GGA-PBEsol predicts that AlTlPAs (No. 156) (lattice fixed to that of InAlPAs) (remark: without LO-TO splitting) has a highest Γ-point phonon frequency of 391 1/cm.
r²SCAN predicts that CuCsS₂ (No. 63) has a conduction-band effective mass of 0.97 m_e.
GGA-PBEsol gives SnInAg₆ (No. 123) (uniaxially strained by +1% along [001]) a volume per atom of 18 Å^3/atom.
GGA-PBE predicts that ZrGe2 (Cmcm) (+3.6% uniaxial strain along [100]) has a near-Fermi-level density of states (DOS, window half-width ≈ 0.2 eV) of 0.271 states/eV per atom.
In experiments on MnSb (P63/mmc), the saturation moment per atom is 1.75 μB (0 K). RPBE gives NiAs-type MnSb ((0001)-layered antiferromagnetic order) a magnetic moment per atom of 0.0 μB per atom.
GGA-PBE gives TaPb₂FeO₆ (No. 225) (remark: not the ground state) a lowest zone-center optical phonon frequency (negative if imaginary) of -128.1 1/cm.
LAK gives MoGeNi (No. 107) (lattice fixed to that of MoGeSi) a calculated Eg of 0.0 eV.
revTPSS predicts that Mo₂WTaP₄ (No. 38) ((001) plane strained biaxially by +2%) has a near-Fermi-level density of states (DOS, window half-width ≈ 0.2 eV) of 0.462 states/eV per atom.
Experiment gives WSSe (P3m1) an optical gap of 1.89 eV (film, 1 layer, 4 K, reflectance contrast and photoluminescence). LDA gives WSSe (No. 187) ((0001) plane strained biaxially by -1%) a calculated Eg of 0.8 eV.
MACE-MPA-0 (machine-learned potential) predicts that Fe₂O₃ (No. 167) (uniaxially strained by -3% along [0001]) has a strain energy of 4.941 meV atom⁻¹ and a σ_uniaxial (tensile > 0) of -4.536 GPa.
GGA-PBEsol gives ordered Ge₀.₅Si₀.₅O₂ (No. 31) ((001) plane strained biaxially by +1.6%) a calculated Eg of 2.6 eV.
HSE06@PBE gives Zn₆S₅Se (No. 156) a calculated minimum direct band gap of 2.517 eV.